First-principles data

With r²SCAN+U, we obtain for alpha-cobalt metavanadate a formation energy from the elements of -2.12 eV atom⁻¹.
Calculations on SrLa2Te3 (space group C2/m, no. 12) with r²SCAN+rVV10 yield a formation energy from the elements of -1.87 eV atom⁻¹.
With r²SCAN, we obtain for CaNi2Si (space group P63/mmc, no. 194) a formation energy from the elements of -0.55 eV atom⁻¹.
With r²SCAN, we obtain for Nb4GaB (space group Cmcm, no. 63) a formation energy from the elements of -0.37 eV atom⁻¹.
Calculations on stannite-type CuZn2GaS4 with r²SCAN+rVV10 yield a formation energy from the elements of -0.84 eV atom⁻¹.
With r²SCAN, we obtain for Nb5S4 (space group I4/m, no. 87) a formation energy from the elements of -1.02 eV atom⁻¹.
Calculations on L12 Fe3Ge with r²SCAN yield a formation energy from the elements of -0.08 eV atom⁻¹.
Calculations on Sr2GaSbO6 (space group I4/m, no. 87) with r²SCANh yield a formation energy from the elements of -2.48 eV atom⁻¹.
With r²SCANh, we obtain for ZnAl2O4 spinel (space group Fd-3m) a formation energy from the elements of -2.93 eV atom⁻¹. In experiments on it, the formation enthalpy is -2071.1 kJ/mol (cubic, 298 K).
Calculations on ScNbNi2Ge2 (space group R3m, no. 160) with r²SCAN yield a formation energy from the elements of -0.69 eV atom⁻¹.
Calculations on A-type neodymium oxide with r²SCAN+rVV10 yield a formation energy from the elements of -3.67 eV atom⁻¹. In experiments on it, the formation enthalpy is -1800 kJ/mol.
With r²SCAN, we obtain for Ba2PdGa7 (space group P-4m2, no. 115) a formation energy from the elements of -0.55 eV atom⁻¹.
Calculations on W2Co3P (space group P63/mmc) with r²SCAN yield a formation energy from the elements of -0.16 eV atom⁻¹.
Calculations on La3Sb3N (space group C2/m) with r²SCAN+rVV10 yield a formation energy from the elements of -1.32 eV atom⁻¹.
With r²SCAN, we obtain for PbSc2S4 (space group Pnma, no. 62) a formation energy from the elements of -1.76 eV atom⁻¹.
With r²SCAN, we obtain for CZTS (space group Pc, no. 7) a formation energy from the elements of -0.57 eV atom⁻¹. Experimentally, Cu2ZnSnS4 (I-4) has a formation enthalpy of -468 kJ/mol (at 298 K, by reaction calorimetry from simple sulphides).